Computed values

Crystal	Space group	Case	Functional	Result	expt.
CrRh2	I41/amd	-	PBEsol+DMFT	largest local d moment surviving at long times in the paramagnet 1.437 μB; max. d-shell μ_inst 2.522 μB; quasi-particle mass in units of the bare band mass 2.215	-
WO3	P-421m	-	GGA-PBEsol	cell length a 7.599 angstrom; c lattice constant 3.866 angstrom	-
BeGeN2	I-42d, no. 122	(110) slab, 8.9 Å film	HSE	theoretical minimum direct energy gap 3.450 eV	bulk BeGeN2 (Pmc21): band gap 4.9 eV (powder, diffuse reflectance)
Mg2NbRh4In	P4/mmm, no. 123	Au-for-Rh substitution (Au_Rh), 1 in 16	HSE	N(E) within ~0.4 eV of EF 0.309 states/eV per atom	-